Simulation summary

crystal, symmetry, case, method, volume [Å3/atom], measured
ruthenium oxide (RuO2), P42/mnm, at 6 GPa, optB88-vdW, 10, RuO2 (P42/mnm) at ambient pressure: volume 10.45 Å³/atom (diffraction)
half-Heusler MgCuBi, F-43m, -, DFT-LDA, 20, -
SrCd2Sb2 (strontium cadmium antimonide), P-3m1, -, PET-OMAD-S (machine-learned potential), 30, volume 30.04 Å³/atom (diffraction)
NaInSe2, R-3m, -, DFT (PBE), 25, volume 23.79 Å³/atom (diffraction)
intermetallic Cu2Al3, P-3m1, -, EAM (force field), 16, -
LaNi2Ge2, I4/mmm, -, DFT (PBE), 18, -
B11 TiCu, -, -, EAM (force field), 15, volume 14.22 Å³/atom (diffraction)
rock-salt titanium(III) nitride, Fm-3m, +2% uniaxial strain along [111], DFT (PBEsol), 9, unstrained TiN (Fm-3m): volume 9.51 Å³/atom (diffraction)
SnSi3 (tin silicide), P-4m2, -, DFT (PBEsol), 23, -
zincite (zinc monoxide), -, +1.2% biaxial strain in the (0001) plane, DFT-LDA, 12, "unstrained ZnO (P63mc): volume 11.90 Å³/atom (298 K, diffraction)"
SrAl2Ge2 (strontium aluminum germanide), P-3m1, -, MACE-MPA-0 (machine-learned potential), 23, -
L12 LiAu3, -, -, DFT-LDA, 15, volume 15.68 Å³/atom (diffraction)
NbRh3, Pm-3m, -, DFT-LDA, 14, volume 14.43 Å³/atom (diffraction)
Pb2CdTe3, P-3m1, -, r2SCAN meta-GGA, 33, -
aluminium diboride (AlB2), P6/mmm, -, AM05, 8, -
hexagonal Li3P, P63/mmc, -, PET-OMat-S (machine-learned potential), 15, "volume 14.63 Å³/atom (167 K, diffraction)"